First-principles data

lead niobium fluoride PbNb2F11 (Ibam) by r2SCAN → volume 15.7 Å3/atom
Ta4Ni3Te16 (C2/m) by r²SCAN+rVV10 → volume 26.5 Å3/atom
intermetallic NiRuIr6 (P4/mmm) by r2SCAN → volume 13.8 Å3/atom
Gd2MnSbO7 (Imma) by r²SCAN+U → volume 12.5 Å3/atom
barium copper germanide BaCuGe2 (R-3m) by r2SCAN → volume 22.9 Å3/atom
rubidium technetium fluoride Rb2TcF6 (P-3m1) by r2SCAN → volume 16.4 Å3/atom [observed: volume = 16.21 Å³/atom (200 K, diffraction)]
Rb2Sn3Cl8 (C2/m) by r²SCAN+rVV10 → volume 32.6 Å3/atom
intermetallic In4GaBi (P4/mmm) by r2SCAN → volume 26.2 Å3/atom
KCr2HfO8 (C2/m) by r²SCAN+U → volume 16.5 Å3/atom
rubidium holmium yttrium telluride Rb3HoY2Te6 (C2/m) by r²SCAN+rVV10 → volume 36.6 Å3/atom
Hf2ZrSn (Cmcm) by r2SCAN → volume 22.8 Å3/atom
Zr3AuZn8 (R3m) by r2SCAN → volume 16.1 Å3/atom
intermetallic Sr3CaPd (C2/m) by r2SCAN → volume 43.3 Å3/atom
manganese niobium oxide Mn2Nb2O7 (C2/m) by r²SCAN+U → volume 14.2 Å3/atom
rubidium bismuth uranium telluride Rb3Bi3UTe8 (R-3m) by r²SCAN+rVV10 → volume 40.4 Å3/atom
Rb(NH3)2Te (C2/c) by r²SCAN+rVV10 → volume 13.7 Å3/atom
RbK2OF (P2_1/m) by r2SCAN → volume 22.4 Å3/atom
yttrium tantalum boride Y3TaB7 (Cmcm) by r2SCAN → volume 12.3 Å3/atom
intermetallic PtCu2Sn8 (C2/m) by r2SCAN → volume 24.3 Å3/atom
intermetallic MgFePt2 (P4/mmm) by r2SCAN → volume 14.8 Å3/atom
TiPdPt14 (P4/mmm) by r2SCAN → volume 15.2 Å3/atom
yttrium nickel silicide YNi8Si3 (C2/c) by r2SCAN → volume 12.0 Å3/atom
lithium yttrium tin sulfide Li3Y3SnS8 (R-3m) by r2SCAN → volume 21.5 Å3/atom
intermetallic NiCu2Zn2 (Cmmm) by r2SCAN → volume 12.2 Å3/atom
intermetallic CuSn2 (Fm-3m) by r2SCAN → volume 22.1 Å3/atom
neodymium yttrium iodide NdYI6 (C2) by r²SCAN+rVV10 → volume 44.0 Å3/atom
Sc4GeAs2Se (P2/m) by r2SCAN → volume 20.6 Å3/atom
Zr3SbN (Cmcm) by r2SCAN → volume 18.2 Å3/atom
barium palladium tin silicide BaPdSnSi2 (I4mm) by r2SCAN → volume 22.5 Å3/atom
Ag3TaS4 (P-43m) by r²SCAN+rVV10 → volume 27.2 Å3/atom
intermetallic Cs3Ag3Bi2 (R-3m) by r²SCAN+rVV10 → volume 37.3 Å3/atom
zinc iron tin fluoride ZnFeSnF6 (C2) by r²SCAN+U → volume 14.4 Å3/atom